DFT results

C9H3Cl2NO2S [C2/c], at 1.5 GPa | r2SCAN+D3(BJ) | calculated lowest direct bandgap: 2.825 eV
In2AlGaSe4 [P1] | DFT-HSE06 | calculated lowest direct bandgap: 1.301 eV | median optical transition energy: 3.930 eV
wurtzite CdS, +0.5% uniaxial strain along [1-100] | DD-r2SCANH | calculated lowest direct bandgap: 2.533 eV [measured: unstrained CdS (P63mc): band gap 2.42 eV]
Sn3SiS4Se4 [P2/m], +1.5% biaxial strain in the (100) plane, other dimensions held | PBE0 | calculated lowest direct bandgap: 2.328 eV
AuZrPO5 [C2/c], on the lattice of AgZrPO5 | DFT-PBEsol | calculated lowest direct bandgap: 2.143 eV
C20H17ClN2O4 [P1], at 1.5 GPa | DD-PBE0 | calculated lowest direct bandgap: 5.199 eV
HfSn4Se10 [P-3m1], +0.5% biaxial strain in the (0001) plane | HSE06@PBE | calculated lowest direct bandgap: 1.612 eV
Xe [Im-3m], +2.4% shear strain between [001] and [110] | r2SCAN+D3(BJ) | calculated lowest direct bandgap: 6.903 eV [measured: unstrained Xe (solid, Fm-3m): band gap 9.33 eV]
ZrS2 [P63mc], +1% biaxial strain in the (0001) plane, other dimensions held | DSH | calculated lowest direct bandgap: 2.729 eV
CdHgZn2S4 [Pm], on the lattice of CdHgZn2Se4 | evGW@r2SCAN | calculated lowest direct bandgap: 1.809 eV
Ag2HgZrS2Te2 [C2] | GW (G0W0 from r2SCAN) | calculated lowest direct bandgap: 1.303 eV
BaBi2PdO5 [P4/mbm] | DFT-r2SCAN | calculated lowest direct bandgap: 1.683 eV
CaZrNb2O8 [I-4m2], +4.5% shear strain between [110] and [001] | DFT-HSE06 | calculated lowest direct bandgap: 4.869 eV | median optical transition energy: 9.749 eV | strain energy Es: 1.734 meV/atom | shear stress τ: 1.038 GPa
Au4In4TeSe7 [Pm] | revPBE0 | calculated lowest direct bandgap: 3.106 eV
Mg2BeS2Te [Cmc21] | DFT-HSE06 | calculated lowest direct bandgap: 3.951 eV
GaAl5P4N2 [Cm] | DFT-PBEsol | calculated lowest direct bandgap: 0.214 eV
Ga6AlPSb6 [Imm2] | HISS | calculated lowest direct bandgap: 1.283 eV
AuSb3O6 [P2/m] | WC | calculated lowest direct bandgap: 0.531 eV
Pb3Cl4Br2 [P-3m1] | DFT-PBEsol | calculated lowest direct bandgap: 2.986 eV
Nb2MoO8 [Cmm2] | GW (G0W0 from r2SCAN) | calculated lowest direct bandgap: 2.907 eV
C5H4N2S2 [P21/m] | rVV10 | calculated lowest direct bandgap: 0.442 eV
Fe2As2N3Br3 [P1] | evGW0@r2SCAN | calculated lowest direct bandgap: 1.355 eV
C8H6I4 [P-1], at 1.5 GPa | DFT (LDA) | calculated lowest direct bandgap: 2.288 eV
SiI3At [Pmn21], at 4 GPa | revTPSS | calculated lowest direct bandgap: 1.523 eV
Be3HgZn3S7 [R3m] | DFT-HSE06 | calculated lowest direct bandgap: 2.468 eV
C3H4I2O2 [P21/c], at 0.5 GPa | DFT (LDA) | calculated lowest direct bandgap: 2.626 eV
Ca5S4Se [C2/m] | evGW0@r2SCAN | calculated lowest direct bandgap: 4.919 eV
Ag2SiSeTe2 [Cmc21], +1.6% biaxial strain in the (100) plane, other dimensions held | PBE0 | calculated lowest direct bandgap: 1.972 eV
Cu2ScAlSe4 [Aem2] | DFT-HSE06 | calculated lowest direct bandgap: 1.236 eV
Li2CdSTe [P3m1], +1.5% biaxial strain in the (0001) plane | DFT-HSE06 | calculated lowest direct bandgap: 2.446 eV | directionally averaged hole effective mass (harmonic mean): 0.385 mₑ | strain energy Es: 1.928 meV/atom | mean in-plane stress σ∥ (positive = tensile): 1.026 GPa
dolomite-type MgCdC2O6 [R-3] | B1WC | calculated lowest direct bandgap: 6.147 eV
Al4AsSb3 [Cm], on the lattice of Al4PSb3 | DFT-HSE06 | calculated lowest direct bandgap: 1.153 eV